{"compound": "ordered W₀.₂₅Mo₀.₇₅S₁.₅Se₀.₅", "space_group": "P3m1", "system": "+3% equibiaxial strain in (0001), other strain components zero", "method": "PBE+D3(BJ)", "elastic strain energy [meV/atom]": 24.94, "mean in-plane normal stress in the tension-positive convention [GPa]": 7.248}
{"compound": "Sr₂HfRuO₆", "space_group": "I4/m", "system": "[110] axis strained uniaxially by -2.4%", "method": "SevenNet-l3i5 (machine-learned potential)", "elastic strain energy [meV/atom]": 5.878, "σ_uniaxial (tensile > 0) [GPa]": -5.955}
{"compound": "ordered Ge₀.₅Si₀.₅O₂", "space_group": "P2₁", "method": "PBE", "unit cell dimension a [Å]": 5.049, "lattice parameter b [Å]": 8.540, "unit-cell parameter c [Å]": 5.154, "density [g/cc]": 2.824, "lattice angle β of the conventional cell [deg]": 119.3}
{"compound": "ordered PtS₀.₆Se₁.₄", "space_group": "Cm", "method": "PBE+D3(BJ)", "mean distance between the platinum site and the 6 closest atoms [Å]": 2.489}
{"compound": "ordered NbS₁.₅Se₀.₅", "space_group": "P3m1", "method": "PBE+D3(BJ)", "enthalpy of formation [eV per atom]": -1.08}
{"compound": "FeSi-type RuSi", "space_group": "P213", "system": "+0.75% biaxial strain in the (001) plane", "method": "CHGNet 0.3.0 (machine-learned potential)", "remark": "without LO-TO splitting", "highest-frequency Γ mode without LO–TO splitting [cm^-1]": 197}
{"compound": "rutile tin(IV) oxide", "method": "HSE06@PBE", "calculated direct gap E_g,dir [eV]": 2.347, "experiment": "band gap 3.6 eV (n-type)"}
{"compound": "VTaC₂", "space_group": "R3̄m", "system": "+3% equibiaxial strain in (101̄0), other strain components zero", "method": "PBE", "electronic DOS in a window of about ±0.2 eV centered on the Fermi energy [states/eV per atom]": 0.460, "average band velocity magnitude at E_F [10⁵ m/s]": 4.384, "mean in-plane normal stress in the tension-positive convention [GPa]": 19.29}
{"compound": "Co₂Te₃", "space_group": "R3̄", "method": "r²SCAN", "remark": "doubtful: it includes the strain energy of another functional's geometry", "enthalpy of formation [eV per atom]": -0.15}
{"compound": "NaCl-type hafnium(IV) carbide", "system": "[001] axis strained uniaxially by -2%", "method": "MACE-MPA-0 (machine-learned potential)", "remark": "without LO-TO splitting", "highest-frequency Γ mode without LO–TO splitting [cm^-1]": 445}
{"compound": "Ca₃P₄", "space_group": "Fdd2", "method": "PET-OMAD-S+D3(BJ) (machine-learned potential)", "incompressibility [GPa]": 60}
{"compound": "SnMoS2Se2", "space_group": "P3m1", "method": "r2SCAN+rVV10", "electronic DOS in a window of about ±0.2 eV centered on the Fermi energy [states/eV per atom]": 0.203}
{"compound": "cubic Laves phase CaPd₂", "method": "PET-OMat-S (machine-learned potential)", "remark": "without LO-TO splitting", "highest-frequency Γ mode without LO–TO splitting [cm^-1]": 238}
{"compound": "ordered Mg₀.₂Zn₀.₈O", "space_group": "C2/m", "system": "ε_biax = -0.5% in the (001) plane", "method": "r²SCAN", "remark": "without LO-TO splitting", "highest-frequency Γ mode without LO–TO splitting [cm^-1]": 531}
{"compound": "InBP₂", "space_group": "P3m1", "method": "r²SCAN", "electronic DOS in a window of about ±0.4 eV centered on the Fermi energy [states/eV per atom]": 0.072}
{"compound": "Sr₂Ag₅Zn₅", "space_group": "P6mm", "method": "PET-OMat-S (machine-learned potential)", "enthalpy of formation [eV per atom]": -0.22}
{"compound": "NbSe2", "system": "sheet", "method": "PBE", "work function [eV]": 5.54}
{"compound": "Re2WTiTe8", "space_group": "Pm", "method": "PBE+D3(BJ)", "mean distance between the titanium site and the 8 closest atoms [Å]": 2.785}
{"compound": "YSc₄N₅", "space_group": "I4/mmm", "method": "PET-OMat-S (machine-learned potential)", "remark": "without LO-TO splitting", "highest-frequency Γ mode without LO–TO splitting [cm^-1]": 622}
{"compound": "digallium tetrachloride", "space_group": "Pnna", "method": "PET-OMat-S (machine-learned potential)", "average volume per atom [Å³/atom]": 31.7, "experiment": "volume 27.92 Å³/atom (diffraction)"}
{"compound": "OsRu₃As₈", "space_group": "C2/m", "method": "PET-OMat-S (machine-learned potential)", "Voigt–Reuss–Hill shear modulus [GPa]": 101.4, "isotropic Young's modulus in the Voigt–Reuss–Hill (VRH) scheme [GPa]": 249.8, "ν_VRH": 0.233, "longitudinal sound speed in the polycrystalline material [km s⁻¹]": 5.759, "v_t (polycrystal) [km s⁻¹]": 3.400, "Debye temperature derived from elastic moduli [K]": 434.1}
{"compound": "auricupride (AuCu₃)", "system": "+2.25% [110]/[001] shear strain", "method": "PET-MAD-S 1.6 (machine-learned potential)", "elastic strain energy [meV/atom]": 1.356, "shear stress τ [GPa]": 1.554}
{"compound": "PbZrO2Se", "space_group": "P4mm", "method": "PBE0@PBE", "calculated band-gap energy [eV]": 3.74}
{"compound": "C14 Laves phase TiFe₂", "space_group": "P6₃/mmc", "system": "[0001] axis strained uniaxially by +1.2%", "method": "PBE", "remark": "doubtful", "mean lateral strain ε_lat [%]": -0.300}
{"compound": "InSbTe₃", "space_group": "Amm2", "method": "PBE", "enthalpy of formation [eV per atom]": -0.16}
{"compound": "PtNi₃", "space_group": "Cmmm", "method": "PBE", "electronic DOS in a window of about ±0.2 eV centered on the Fermi energy [states/eV per atom]": 1.579, "average band velocity magnitude at E_F [10⁵ m/s]": 2.420, "electron spin polarization in an energy window around E_F [%]": -71.54, "largest on-site spin moment [Bohr magnetons]": 0.821}
{"compound": "CdSnSb₂", "space_group": "P3m1", "system": "[0001] axis strained uniaxially by +3%", "method": "r²SCAN", "average volume per atom [Å³/atom]": 35.9}
{"compound": "ordered In₀.₅Ga₀.₅Se", "space_group": "P6₃mc", "method": "r2SCAN+rVV10", "m_h* (harmonic average over directions) [m0]": 0.247, "Voigt–Reuss–Hill shear modulus [GPa]": 17.14, "isotropic Young's modulus in the Voigt–Reuss–Hill (VRH) scheme [GPa]": 43.03, "C11 [GPa]": 83.18, "C12 [GPa]": 24.86}
{"compound": "MnFeCoNi", "space_group": "Pmm2", "system": "+1.6% equibiaxial strain in (001), other strain components zero", "method": "PBEsol", "electronic DOS in a window of about ±0.2 eV centered on the Fermi energy [states/eV per atom]": 1.247, "average band velocity magnitude at E_F [10⁵ m/s]": 2.219, "electron spin polarization in an energy window around E_F [%]": 32.92, "largest on-site spin moment [Bohr magnetons]": 2.207, "mean in-plane normal stress in the tension-positive convention [GPa]": 9.188}
{"compound": "K2AgSbF6", "space_group": "Fm-3m", "method": "AM05", "calculated band-gap energy [eV]": 1.93}
{"compound": "ordered ZnS₀.₅Se₀.₅", "space_group": "P3m1", "system": "[0001] axis strained uniaxially by -1%", "method": "HSE06@PBE", "calculated band-gap energy [eV]": 2.56}
{"compound": "arsenous iodide", "space_group": "R3̄", "system": "[11̄00] axis strained uniaxially by +2%", "method": "LAK", "m_h* (harmonic average over directions) [m0]": 1.870}